We ran r2SCAN+U on NiSrF5 (P21/c) and found that its volume is 12.7 Å³ per atom.

We ran r2SCAN on Bi2ZnTi4 (I4/mcm) and found that its volume is 20.2 Å³ per atom.

We ran r2SCAN on SnFe8Zr3 (R3m) and found that its volume is 14.8 Å³ per atom.

When AuRb2I5 (I4mm) is calculated with r2SCAN+rVV10, the volume is 41.9 Å³ per atom.

When Zr2Co3Ge2 (R3m) is calculated with r2SCAN, the volume is 14.9 Å³ per atom.

When Ti2O(PO4)2·H2O (P21) is calculated with r2SCAN, the volume is 10.7 Å³ per atom.

When TeSe3O9 (Cc) is calculated with r2SCAN, the volume is 14.9 Å³ per atom.

We ran r2SCAN+rVV10 on NH4CuPO4·H2O (Pmn21) and found that its volume is 8.3 Å³ per atom. When it is measured, the volume is 8.38 Å³/atom (diffraction).

When CaPt2B (P6222) is calculated with r2SCAN, the volume is 16.3 Å³ per atom.

When Nb4ScS8 (P63/mmc) is calculated with r2SCAN, the volume is 19.4 Å³ per atom.

We ran r2SCAN+rVV10 on La6SbTe5 (C2/m) and found that its volume is 33.9 Å³ per atom.

We ran r2SCAN on CaIn2ZrO6 (R3) and found that its volume is 13.2 Å³ per atom.

When CuLaSrSbO6 (Pc) is calculated with r2SCAN+U, the volume is 12.9 Å³ per atom.

We ran r2SCAN on Ni2Mg3Y2 (C2/m) and found that its volume is 20.9 Å³ per atom.

We ran r2SCAN+rVV10 on Ti8MgS16 (P-3m1) and found that its volume is 19.1 Å³ per atom.

We ran r2SCAN+rVV10 on TiK3S3 (C2/m) and found that its volume is 28.2 Å³ per atom.

When CeRbCsBr6 (P-31c) is calculated with r2SCAN+rVV10, the volume is 43.5 Å³ per atom.

We ran r2SCAN+rVV10 on Li3Sm3ZrSe8 (R-3m) and found that its volume is 24.6 Å³ per atom.

We ran r2SCAN on HgMg2 (Pnma) and found that its volume is 20.9 Å³ per atom. Measurements on it find a volume of 21.05 Å³/atom (diffraction).

When KNiUSe3 (Cmcm) is calculated with r2SCAN+rVV10, the volume is 25.3 Å³ per atom.

When Hf5Ge3P (P63/mcm) is calculated with r2SCAN, the volume is 18.0 Å³ per atom.

When AlCu2YSr2O7 (Ima2) is calculated with r2SCAN+U, the volume is 12.8 Å³ per atom.

When Zn3Mg3La (P63/m) is calculated with r2SCAN, the volume is 21.6 Å³ per atom.

When VAcSrO4 (I4mm) is calculated with r2SCAN+U, the volume is 14.1 Å³ per atom.